DFT results

HfSiC2 (P63mc)
functional: EV93
theoretical E_g: 1.3 eV

Pt2CuAl3 (P4/mmm)
functional: r2SCAN
theoretical E_g: 0.0 eV

Ti2TaNbCu8 (C2/m)
functional: HSE06
theoretical E_g: 0.0 eV

InAl2P2N (P3m1)
functional: HSE06
theoretical E_g: 0.8 eV

hexagonal InGaO3 (P63/mmc), +0.75% shear strain between [0001] and [11-20]
functional: HSE12
theoretical E_g: 3.8 eV
measured: unstrained InGaO3 (β-Ga2O3 type, C2/m): band gap = 3.3 eV (approximate)

chalcopyrite MgSiN2
functional: evGW0@r²SCAN
theoretical E_g: 5.1 eV
measured: MgSiN2 (wurtzite-type superstructure, orthorhombic, Pna21): band gap = 5.6 eV (powder, X-ray absorption and emission spectroscopy)

B3N2P (I-4m2)
functional: vdW-DF3-opt1
theoretical E_g: 1.3 eV

Sr3MoO6 (C2/m), on the lattice of Ba3MoO6
functional: HSE06
theoretical E_g: 3.5 eV

AgHS (Aem2), +1.5% biaxial strain in the (100) plane, other dimensions held
functional: HSE06+D3
theoretical E_g: 3.0 eV

rutile TiO2
functional: r²SCAN+D3(BJ)-ATM
theoretical E_g: 2.2 eV
measured: band gap = 3.03 eV (rutile)

CaCd2C3N6 (C2/m)
functional: DSH
theoretical E_g: 4.8 eV

Zn2SSe (R3m)
functional: r²SCANh+SOC
theoretical E_g: 2.5 eV